Simulation summary

- triclinic TaNbTiSnS₈ (space group P-1): HSE12s+SOC density of states within about 0.4 eV of the Fermi level 0.346 states/eV per atom
- trigonal SrAg₂S₂ (space group P-3m1): optB88-vdW (remark: without LO-TO splitting) highest zone-center phonon 249 cm-1
- ZrPdCuSn (space group F-43m): HSE12s density of states within about 0.2 eV of the Fermi level 0.302 states/eV per atom, mean Fermi velocity 7.632 10⁵ m/s
- orthorhombic Y₂AlSi₃ (space group Imm2): DFT (PBEsol) bulk modulus 91 GPa
- orthorhombic CaScZn₄ (space group Pmmm): PET-MAD-S 1.6 (machine-learned potential) formation energy -0.34 eV/atom
- monoclinic GdGa₃O₆ (space group C2/m): hybrid DFT (HSE06) volume 12.5 Å³/atom
- Cs2Ga2SeTe3 (space group C2): DFT (PBEsol) hole mass (harmonic mean over directions) 0.576 m_e, shear modulus (Hill average) 9.30 GPa, Young's modulus (Hill average) 24.23 GPa, Poisson's ratio (Hill average) 0.302, longitudinal speed of sound in a polycrystal 2.590 km/s
- orthorhombic ordered Ba₂In₀.₅Ga₂.₅Si (space group Imm2): GAM density of states within about 0.4 eV of the Fermi level 0.673 states/eV per atom
- NiAu8 (space group I4/mmm): hybrid DFT (HSE06) lowest optical phonon at the zone centre (negative if imaginary) 60.91 cm⁻¹
- tetragonal CsKSe (space group P4₂/mmc): RS-DDH computed smallest direct gap 3.465 eV
- tetragonal HfTaAg (space group P4/nmm): DFT (PBEsol) volume 18.4 Å³/atom
- tetragonal MgCuN (space group P4₂/mmc): sX-LDA computed band gap 0.99 eV
- NiC2N2S2 (space group P-1): rVV10 highest zone-centre vibration of the computed cell 2101 cm⁻¹, largest spin moment on one atom 1.308 μB [experiment: NiC2N2S2 (C2/m): ordered moment = 1.75 μB (for Ni, 1.5 K, neutron powder diffraction)]
- Sr4Se3Te (space group I4/mmm): DFT (PBEsol) lowest optical phonon at the zone centre (negative if imaginary) 57.68 cm⁻¹, mean electronic relative permittivity 5.617, long-wavelength refractive index (mean over directions) 2.370, birefringence (extraordinary less ordinary index) -0.001
- L10 CoPt (space group P4/mmm), +1% uniaxial strain along [001]: PBEsol+DMFT largest lasting moment of a d shell in the paramagnet 1.427 μB, largest instantaneous moment of a d shell 1.857 μB, mass enhancement of the quasiparticles 3.346
- trigonal CsNaPbF₆ (space group P312): SevenNet-l3i5 (machine-learned potential) volume 22.5 Å³/atom